Calculated properties

rhombohedral Cu3Mg2SbO6 (R-3c) was studied in GW (G0W0 from r²SCAN), where its theoretical minimum vertical gap between the valence and conduction bands equals 2.63 eV, its theoretical band gap with SOC equals 2.63 eV and its theoretical smallest direct gap including spin–orbit coupling (SOC) equals 2.63 eV.

Within GW (G0W0 from r²SCAN), AgIn3P2Se2 (P-4m2) is found to have a theoretical minimum vertical gap between the valence and conduction bands of 1.04 eV, a theoretical band gap with SOC of 1.00 eV and a theoretical smallest direct gap including spin–orbit coupling (SOC) of 1.00 eV.

Within r²SCAN+U, monoclinic Sr2ZrMoO6 (P2_1/c) is found to have a theoretical minimum vertical gap between the valence and conduction bands of 1.61 eV.

Within r²SCAN+rVV10, monoclinic K2CrNp2Se6 (C2/m) is found to have a theoretical minimum vertical gap between the valence and conduction bands of 0.46 eV.

Within r²SCAN+rVV10, Sr4AsS2 (Cmcm) is found to have a theoretical minimum vertical gap between the valence and conduction bands of 0.41 eV.

Within GW (G0W0 from r²SCAN), orthorhombic Ag2CdGeS4 (Pna2_1) is found to have a theoretical minimum vertical gap between the valence and conduction bands of 2.27 eV, a theoretical band gap with SOC of 2.24 eV and a theoretical smallest direct gap including spin–orbit coupling (SOC) of 2.24 eV. In the lab, it shows a band gap of 2.32 eV (UV/vis/NIR diffuse reflectance).

orthorhombic indium vanadate (r²SCAN-relaxed geometry) was studied in evGW0, where its theoretical minimum vertical gap between the valence and conduction bands equals 5.64 eV.

Ba2PtIrO6 (C2/m) was studied in HSE06, where its theoretical minimum vertical gap between the valence and conduction bands equals 1.11 eV.